Computed values

LaYSiCl (P3m1) / PBE / ΔE_f: -1.12 eV atom⁻¹
TiNbSi3Sb (Cmcm) / r²SCAN / ΔE_f: -0.50 eV atom⁻¹
Na3ScBr6 (P-31c) / HSE06 / ΔE_f: -1.81 eV atom⁻¹
Na4MgMo3O12 (Ia-3) / r²SCAN / ΔE_f: -2.30 eV atom⁻¹
TlBiCl6 (C2) / vdW-DF3-opt2 / ΔE_f: -0.98 eV atom⁻¹
ThFe2GeSi (I4mm) / r²SCAN / ΔE_f: -0.48 eV atom⁻¹
Ni4Sb (I4/m) / r²SCAN / ΔE_f: -0.05 eV atom⁻¹
InPaO4 (P4/mmm) / r²SCAN / ΔE_f: -2.97 eV atom⁻¹
magnesium orthotellurate (Mg3TeO6) (R3) / r²SCAN / ΔE_f: -2.36 eV atom⁻¹
LaAgC (P21/c), non-spin-polarized / r²SCAN+rVV10 / ΔE_f: -0.27 eV atom⁻¹
Rh7Zn4P6 (Im-3m) / r²SCAN / ΔE_f: -0.55 eV atom⁻¹
β-gallium oxyhydroxide / r²SCAN / ΔE_f: -1.71 eV atom⁻¹ [observed: GaO(OH) (Pnma): formation enthalpy -705.1 kJ/mol (powder, from solubility measurements and heat-capacity entropy)]
Co2PtCu (P-3m1) / r²SCAN / ΔE_f: -0.11 eV atom⁻¹
NiPtSn2 (Pnnm) / r²SCAN / ΔE_f: -0.42 eV atom⁻¹
ordered Mg0.75Hg0.25Pt (P4/mmm) / r²SCAN / ΔE_f: -0.69 eV atom⁻¹
C11H6O10 (P21/c) / r²SCAN / ΔE_f: -0.79 eV atom⁻¹
platinum diphosphide (PtP2) (Pnnm) / r²SCAN / ΔE_f: -0.75 eV atom⁻¹
Sc4Al8H (Amm2) / r²SCAN / ΔE_f: -0.47 eV atom⁻¹
CsCaAs (Pnma) / r²SCAN+rVV10 / ΔE_f: -1.00 eV atom⁻¹
GaHf2N3 (P21/m) / r²SCAN / ΔE_f: -1.34 eV atom⁻¹
TaPt5Si (P4/mmm) / r²SCAN / ΔE_f: -0.76 eV atom⁻¹
SrNbB4 (P6/mmm) / PBE / ΔE_f: -0.39 eV atom⁻¹
LaCo2Ge2 (I4/mmm) / PBE / ΔE_f: -0.58 eV atom⁻¹
BaMg2I6 (P-31m) / r²SCAN+rVV10 / ΔE_f: -1.43 eV atom⁻¹